According to PBEsol, B1 germanium carbide has a formation energy of 1.15 eV per atom.
According to r2SCAN, MgMnOTe in Pm, monoclinic has a density of states within about 0.4 eV of the Fermi level of 0.256 states/eV per atom, a spin polarisation near the Fermi level of 9.22 % and a largest spin moment on one atom of 4.131 μB.
At the PBE level, PbCaZrSnO6 in F-43m shows a density of 6.529 g/cm³, a mean distance to the nearest neighbour of 2.229 Å, a lattice constant a of 8.256 Å and a mean distance from the Sn site to its 6 nearest neighbours of 2.054 Å.
At the PET-OMat-S (machine-learned potential) level, InB2Sb2As in Imm2, orthorhombic shows a bulk modulus of 75 GPa.
At the SCAN level, FeCo in Pm-3m, cubic (on the lattice of FePd) shows a net magnetic moment of 2.47 μB per atom. Experimentally, unstrained FeCo (ordered CsCl type, Pm-3m) has a saturation moment per atom of 2.5 μB (298 K, atomically ordered, approximate value).
At the PBE+U level, manganese(III) oxide (Mn2O3) in R-3c, rhombohedral (spins ferromagnetic) shows a largest spin moment on one atom of 3.405 μB. Experimentally, Mn2O3 (Pbca) has an ordered moment of 3.1 μB (for Mn, 2 K, neutron powder diffraction).
At the HSE06@PBE level, Cd2ZnS2Se in P3m1, trigonal (+0.75% biaxial strain in the (0001) plane) shows a computed smallest direct gap of 1.614 eV.
According to PBE, rock-salt InN in Fm-3m has a volume of 13.3 Å³ per atom. In the lab, InN (P63mc) shows a volume of 15.39 Å³/atom (diffraction).
At the SevenNet-l3i5 (machine-learned potential) level, Ta3Mo2 in Fmmm, orthorhombic shows a formation energy of -0.06 eV per atom.
According to PBE, SnSi3O8 in Pmm2 (+2% uniaxial strain along [001]) has a volume of 9.2 Å³ per atom.
According to PBE, Cd2HgZnSe4 in Cm (-2% biaxial strain in the (001) plane) has a volume of 27.8 Å³ per atom.
According to rigid-ion Morse (force field), ordered Sn0.5Si0.5O2 in Pnc2, orthorhombic (remark: without LO-TO splitting) has a highest zone-center phonon frequency of 957 cm⁻¹.
At the PET-OMAD-S (machine-learned potential) level, Mo2IrCu in Pmm2 (remark: without LO-TO splitting) shows a highest zone-center phonon frequency of 244 cm⁻¹.
According to PBEsol, K4AlTaCl12 in R-3m, rhombohedral (+1.6% biaxial strain in the (10-10) plane) (remark: doubtful) has a mean electron effective mass of 1.67 electron masses.
According to r²SCAN+rVV10, KLaInTaO6 in P4mm, tetragonal (remark: doubtful) has a hole mass (harmonic mean over directions) of 1.474 m_e.
According to LDA, silver aluminum telluride (AgAlTe2) in I-42d, tetragonal (+3% uniaxial strain along [100], other dimensions held) (remark: without LO-TO splitting) has a highest zone-center phonon frequency of 304 cm⁻¹.
According to PBE, RbAgBr2 in P-3m1 has a formation energy of -1.06 eV per atom.
At the PBEsol level, orthorhombic tridymite (silica) in C2221, orthorhombic (+1.5% uniaxial strain along [010]) shows an energy relative to the unstrained cell of 0.693 meV/atom and a uniaxial stress, positive in tension of 0.991 GPa.
At the MACE-MPA-0 (machine-learned potential) level, Ga3AlB2N6 in Cm (at 5 GPa) shows a volume of 9.3 Å³ per atom.
According to r2SCAN, ordered Hf0.25Zr0.75O2 in P-4m2, tetragonal (+1.6% uniaxial strain along [110]) has a mean electron effective mass of 0.88 electron masses.
According to PBEsol, a sheet of Sb2SeTe2 (+1.5% uniaxial strain along a shortest lattice vector) has a computed smallest direct gap of 0.784 eV.
According to LDA, Ti2P2As3I3 in Cm, monoclinic has a volume of 23.9 Å³ per atom.
At the PBEsol level, LiPSe2 in Cc, monoclinic (remark: without LO-TO splitting) shows a highest zone-center phonon frequency of 384 cm⁻¹.
At the PBEsol level, ordered TiSi0.75Ge0.25 in P2/m, monoclinic (+1.5% uniaxial strain along [100]) shows a volume of 14.8 Å³ per atom.
According to PET-OMat-S (machine-learned potential), PbGe9 in Imm2, orthorhombic has a lowest optical phonon at the zone centre (negative if imaginary) of 36.32 cm⁻¹.
At the PBEsol level, TiSiO4 in F-43m (at 6 GPa) (remark: doubtful) shows a hole mass (harmonic mean over directions) of 1.614 m_e.
According to HSE03, an atomically thin sheet of lead(II) oxide (PbO) has an ionization potential of 5.32 eV.
According to HSE06@PBE, an atomically thin sheet of Bi2SeTe2 (remark: doubtful) has an ionization potential of 6.19 eV.
At the MACE-MPA-0 (machine-learned potential) level, ordered In0.5Sc0.5Y2N3 in P-6m2, hexagonal shows a shear modulus (Hill average) of 53.16 GPa and a Young's modulus (Hill average) of 138.1 GPa.
At the PBE level, PdHfO3 in R-3 shows a density of states within about 0.2 eV of the Fermi level of 1.082 states/eV per atom.
At the PET-OMat-S (machine-learned potential) level, MoFeNi in P3m1, trigonal shows an elastic constant C11 of 214.4 GPa, an elastic constant C12 of 223.9 GPa, an elastic constant C13 of 72.09 GPa, an elastic constant C33 of 333.2 GPa and an elastic constant C44 of 19.96 GPa.
According to PET-OMat-S (machine-learned potential), Cs2YAsSe in P-6m2, hexagonal (+1.6% uniaxial strain along [11-20]) (remark: doubtful: it relaxed to a cell whose proportions differ from the given one's by over 8%) has a volume of 49.3 Å³ per atom.